| crystal | symmetry | case | functional | remark | result | lab value |
|---|---|---|---|---|---|---|
| hexagonal GST124 | R-3m, no. 166 | 2D slab, 1 layer | LDA | - | CBM depth below vacuum 3.59 eV | - |
| ScVS2Se2 | P3m1 | neutral S vacancy (next to 3 Sc), 24-atom cell | PBE+D3(BJ) | - | density of states within about 0.4 eV of the Fermi energy 0.443 states/eV per atom; spin polarization near the Fermi level -11.87 %; M_tot per cell 3.356 μ_B; maximum spin magnetic moment on a single atom 0.764 μ_B | - |
| MoP | P-6m2 | (11-20) surface, 6.4 Å film | r2SCAN | - | surface energy 2.51 J/m² | - |
| rhombohedral Hg4ZnSe5(11-20) surface | R3m, no. 160 | 8.7 Å film | revTPSS | - | ionization potential (IP) 5.50 eV | - |
| orthorhombic Cu3Al(100) surface | Pmmn, no. 59 | 6.3 Å film | r2SCAN | - | density of states within about 0.2 eV of the Fermi energy 0.408 states/eV per atom | - |
| monoclinic Ru2GeSi(100) surface | P21, no. 4 | 14.4 Å film | PBE | - | surface energy 1.75 J/m² | - |
| monoclinic Ge5Si3C4 | Pm, no. 6 | gallium substituting for germanium (Ga_Ge) (site 2 of 5), 10% Ga | PBE | - | density of states within about 0.4 eV of the Fermi energy 0.076 states/eV per atom | - |
| tetragonal Fe2PtPd | I4/mmm, no. 139 | - | PET-OMat-S (machine-learned potential) | - | GH 126.3 GPa; aggregate Young's modulus Y (VRH) 228.8 GPa; elastic stiffness constant C11 176.6 GPa; elastic stiffness constant C12 17.98 GPa; elastic stiffness constant C13 8.00 GPa; elastic stiffness constant C33 158.4 GPa | - |
| monoclinic HfGe5N4O6 | Cm, no. 8 | - | PBEsol | - | formation enthalpy -1.14 eV/atom | - |
| hexagonal TaSnS2 | P63/mmc, no. 194 | neutral vacant tantalum site (Va_Ta), 32-atom cell, from the pure elements | PET-OMAD-S (machine-learned potential) | - | defect formation enthalpy ΔHf 4.87 eV | - |
| NaSr3BiO6 | R-3c | - | SevenNet-0+D3(BJ) (machine-learned potential) | - | volume 15.4 Å³/atom | - |
| monoclinic WMoO6 | Pm, no. 6 | neutral vacant oxygen site (Va_O) (site 6 of 6), 32-atom cell | PBE | - | M_tot per cell 0.000 μ_B; maximum spin magnetic moment on a single atom 0.000 μ_B | - |
| rhombohedral InGaS3(11-20) surface | R3c, no. 161 | 12.7 Å film | r2SCAN | doubtful: the cells may differ in a second way, such as a distortion that only some of them made, so their differences needn't come from the stated change | CBM depth below vacuum 5.10 eV | - |
| cubic cesium lead fluoride | Pm-3m, no. 221 | - | PW91 | - | volume 23.5 Å³/atom | volume = 22.12 Å³/atom (diffraction) |
| orthorhombic zirconium titanate(100) surface | Pmn21, no. 31 | 3.9 Å film | PBE | - | ionization potential (IP) 7.69 eV | - |
| zinc blende aluminum nitride(110) surface | - | 10.9 Å film | PBE | - | surface energy 2.22 J/m² | - |